DFT results

Ba6SiGeI4 (Fdd2), (010) slab, film thickness 3.6 Å by SevenNet-0 (machine-learned potential) -> surface formation energy 0.21 J/m2
orthorhombic Zn<sub>2</sub>CdS<sub>3</sub> (Cmc2<sub>1</sub>) by PBE0 -> theoretical electronic band gap 3.54 eV
L10 iron platinum (P4/mmm), (110) surface plane, 9.5 Å thick film by DFT-PBEsol (remark: doubtful) -> spin polarisation near the Fermi level -51.07 %
tetragonal Zn<sub>2</sub>SeS (P-4m2) by DFT-PBEsol -> highest zone-center phonon frequency of the computed cell 303.4 cm^-1
tetragonal In<sub>3</sub>Ga<sub>2</sub>As<sub>5</sub> (I-4m2), (100) surface plane, 8.5 Å thick film by CHGNet 0.3.0 (machine-learned potential) -> surface formation energy 0.18 J/m2
monoclinic Mg<sub>5</sub>Cd<sub>2</sub>O<sub>7</sub> (C2/m), neutral missing O atom (site 4 of 4), 42-atom host supercell, chemical potentials taken from the elemental phases by PBE+D3(BJ) (remark: doubtful: it includes the strain energy of another functional's geometry) -> formation energy E<sub>f</sub> 4.11 eV
α-germanium telluride, (11-20) surface plane, 8.5 Å thick film by DFT-PBEsol -> theoretical E<sub>g</sub>^dir 0.803 eV
tetragonal Lu<sub>2</sub>Si<sub>4</sub>TaNbO<sub>16</sub> (P-4m2) by r²SCAN+rVV10 -> electron band mass 2.03 m_e
monoclinic Hg<sub>4</sub>S<sub>2</sub>SeTe (Cm), (010) surface plane, 6.5 Å thick film by DFT-PBEsol -> surface formation energy 0.20 J/m2
orthorhombic Ba<sub>2</sub>CuO<sub>3</sub> (Immm) by DFT-PBEsol -> cell volume per atom 16.7 Å³/atom
α-antimony telluride, atomically thin sheet, layer count 1 by PBE+D3(BJ) -> CBM depth below vacuum 4.14 eV
Hg2ZnS2Se (P3m1) by PET-OMat-S+D3(BJ) (machine-learned potential) -> C44 17.33 GPa, Poisson's ratio (Hill) 0.354, polycrystalline longitudinal sound velocity 3.429 km s⁻¹, aggregate shear-wave velocity V<sub>S</sub> 1.628 km s⁻¹, Debye temperature from elastic wave velocities 187.1 K
tetragonal Mg<sub>2</sub>SnSiN<sub>4</sub> (I-4), (100) surface plane, 7.1 Å thick film by PBE+D3 -> work function φ 5.19 eV
δ-AuSn (P63/mmc), Sb substituting for Sn, 1 in 16 by BLYP -> mean density of states in a window of roughly ±0.4 eV centred on E<sub>F</sub> 0.352 states/eV per atom
B1 sodium fluoride by MACE-MPA-0 (machine-learned potential) -> polycrystalline longitudinal sound velocity 5.381 km s⁻¹, aggregate shear-wave velocity V<sub>S</sub> 3.268 km s⁻¹, Debye temperature from elastic wave velocities 453.5 K; vs experiment: longitudinal speed of sound 5.666 km/s (isotropic speed), transverse speed of sound 3.323 km/s (NaCl structure, polycrystal, derived from elastic constants and density, VRH average), Debye temperature 492 K (NaCl structure, from elastic constants, near 0 K)
NbMo (Cmmm), (100) surface, 4.8 Å film by PET-MAD-S 1.6 (machine-learned potential) -> surface formation energy 2.95 J/m2
monoclinic GeSn<sub>2</sub>N<sub>4</sub> (P2<sub>1</sub>/m) by DFT-PBEsol (remark: doubtful: two programs disagree under PBEsol) -> harmonic mean of the directional hole effective masses 4.101 m_e
monoclinic WMo<sub>3</sub>Se<sub>4</sub>Te<sub>4</sub> (Pm), As on the Te site (site 4 of 4), As doping level: 25% by DFT (LDA) -> theoretical widest DOS gap near the Fermi level E<sub>F</sub> 0.386 eV, theoretical energy gap between occupied and unoccupied states 0.000 eV
BiSbTe3 (Cm) by PET-MAD-S 1.6+D3(BJ) (machine-learned potential) -> lowest ω<sub>opt</sub>(Γ) (< 0 if imaginary) 36.09 cm^-1
hexagonal diamond (carbon), (0001) surface plane, hydrogen-terminated film, 10.4 Å thick by HSE06@PBE -> theoretical E<sub>g</sub>^dir 3.096 eV; vs experiment: bulk C (diamond): smallest direct gap 7.3 eV (E0' transition)
rhombohedral CdHgS<sub>2</sub> (R3m), (11-20) surface plane, 4.1 Å thick film by HSE06@PBE -> VBM depth below vacuum 6.31 eV
MgZnO2 (P3m1), (11-20) surface, 8.2 Å film by HSE06+D3(BJ) -> theoretical electronic band gap 3.70 eV; vs experiment: Mg0.5Zn0.5O (alloy): band gap 4.5 eV (film)
orthorhombic CoNi<sub>3</sub>Si<sub>8</sub> (Cmmm), neutral missing Ni atom (site 2 of 2), 24-atom simulation cell by WC -> mean density of states in a window of roughly ±0.4 eV centred on E<sub>F</sub> 0.270 states/eV per atom
rhombohedral In<sub>3</sub>Al<sub>2</sub>P<sub>3</sub>As<sub>2</sub> (R3m), (11-20) surface plane, 8.2 Å thick film by DFT-PBEsol -> avg. NN distance r<sub>NN</sub> 2.443 Å, slab thickness d between the centres of the outermost atoms 7.164 Å, shortest interatomic distance d<sub>min</sub> 2.330 Å